First-principles data

With DFT-PBEsol, we obtain for V5Ru6Zn [Cmmm] a Debye temperature from elastic constants of 467.5 K.

Calculations on the Ba2SbSnP (010) surface [P21/m] (6.9 Å thick layer) with DFT-r2SCAN yield a CBM depth below vacuum of 2.54 eV.

With PBEsol+DMFT, we obtain for Mn substituting for Cr (site 2 of 2) in CaCr2Se4 [P2/m] (1 in 8) a largest screened d-shell local moment in the paramagnetic phase of 4.157 Bohr magnetons and a max. instantaneous d moment of 4.251 Bohr magnetons.

Measurements on SnS (Pnma) find a band gap of 1.06 eV (single crystal, XPS and inverse photoemission). With HSEsol, we obtain for alpha-SnS [Pnma] a theoretical largest gap near EF of 1.304 eV and a theoretical energy of the lowest unoccupied state relative to the highest occupied state of 1.304 eV.

Calculations on the (11-20) surface of Pt3Ni5 [R3m] (4.0 Å film) with DFT-PBEsol yield an E_vac − EF of 4.96 eV.

In the lab, undoped AgNCO (Cmcm) shows an optical gap of 4.0 eV (optical). With DFT (LDA), we obtain for Fe on the Ag site (Fe_Ag) in AgNCO [Cmcm] (1/8 substitution) (remark: doubtful) a theoretical largest gap near EF of 0.396 eV.

With DFT-HSE06, we obtain for the (110) surface of Cs2NaScH6 [Fm-3m] (9.4 Å film) a CBM depth below vacuum of 1.74 eV.

Calculations on Ga on the Pd site (Ga_Pd) in MoSi2-type Ti2Pd (1/9 substitution) with N12 yield an electronic DOS in a window of about ±0.4 eV centered on the Fermi energy of 0.911 states/eV per atom.

Calculations on a neutral H interstitial in ThIrSi3 [I4mm] (under -2% of biaxial strain in the (001) plane (on the ordered crystal's own axes), 25-atom cell, from the pure elements) with DFT-r2SCAN (remark: doubtful: it includes the strain energy of another functional's geometry) yield a defect formation enthalpy ΔHf of 1.12 eV.

Calculations on the (110) surface of Sr2Mn2SnO8 [C2/m] (5.2 Å film) with r²SCAN+rVV10 (remark: doubtful: the result may have an error that comes from the set-up or the analysis) yield a highest spin magnetic moment among all atomic sites of 2.388 Bohr magnetons.

Calculations on the (100) surface of Ba2PbF6 [Immm] (8.6 Å film) with HISS yield a theoretical smallest direct gap of 6.864 eV.

With DFT-PBEsol, we obtain for Pb3CdSnTe5 [Cm] (remark: doubtful: it relaxed to a cell whose proportions differ from the given one's by over 8%; without LO-TO splitting) a highest phonon wavenumber at q = 0 (without LO–TO splitting) of 130 cm-1.

Calculations on Ir3Al4 [R-3m] with DFT-PBEsol yield a formation enthalpy of -0.81 eV/atom.

With DFT (LDA), we obtain for S substituting for Se (site 1 of 2) in Ge5Se6 [C2/m] (16.7% S) an electronic DOS in a window of about ±0.4 eV centered on the Fermi energy of 0.401 states/eV per atom.

Calculations on a neutral O vacancy (V_O) (site 2 of 4) in Al2TaNbO8 [C2] (simulation box of 24 atoms) with DFT-r2SCAN yield an average nearest-neighbor outward relaxation at the defect site of -0.061 Å and a largest displacement magnitude among host-lattice atoms of 0.334 Å.

Calculations on Sc6ZnAl5 [Cmmm] with DFT-HSE06 yield a theoretical band-gap energy of 0.00 eV.

Calculations on the Ti2VGe6 (001) surface [C222] (13.4 Å thick layer) with DFT-r2SCAN yield an electronic DOS in a window of about ±0.2 eV centered on the Fermi energy of 0.637 states/eV per atom.

With DFT-HSE06, we obtain for Ag on the Zn site (Ag_Zn) (site 2 of 2) in black ZnP2 (1/16 substitution) (remark: doubtful) a ΔE_sub of 1.60 eV.

Experiment gives CsYHgSe3 (Cmcm) a volume of 30.65 Å³/atom (153 K, diffraction). With DFT-PBEsol, we obtain for CsYHgSe3 [Cmcm] an atomic volume of 30.4 A^3/atom.

Calculations on neutral Cr on the Pt site (Cr_Pt) in CrMn2Pt [P4/mmm] (simulation box of 32 atoms) with DFT-r2SCAN (remark: doubtful) yield an electronic DOS in a window of about ±0.4 eV centered on the Fermi energy of 1.021 states/eV per atom, a spin polarisation near the Fermi level of 16.63 % and a highest spin magnetic moment among all atomic sites of 3.947 Bohr magnetons.

Calculations on a 2D form of CdBr2 [R-3m] (thickness 1 layer) with HSE06+BSE yield an Eb^exc of the direct-exciton ground state of 1.311 eV and a first bright exciton energy EX of 3.589 eV.

With DD-r²SCANH, we obtain for Ge on the P site (Ge_P) in lacroixite (NaAlPO4F) (1/4 substitution) a theoretical largest gap near EF of 5.536 eV, a theoretical energy of the lowest unoccupied state relative to the highest occupied state of 3.852 eV, a net spin magnetization integrated over the cell of 1 Bohr magnetons and a highest spin magnetic moment among all atomic sites of 0.439 Bohr magnetons.

Calculations on neutral As on the Mn site (As_Mn) in H2MnAsO5 [C2/c] (simulation box of 36 atoms) with SCAN+rVV10 (remark: not the ground state) yield a net spin magnetization integrated over the cell of 12 Bohr magnetons and a highest spin magnetic moment among all atomic sites of 3.682 Bohr magnetons.

With DFT-r2SCAN, we obtain for Nb substituting for Hf (site 1 of 2) in Hf2GeSiO8 [Cmm2] (1 in 8) a theoretical largest gap near EF of 1.927 eV and a theoretical energy of the lowest unoccupied state relative to the highest occupied state of 1.361 eV.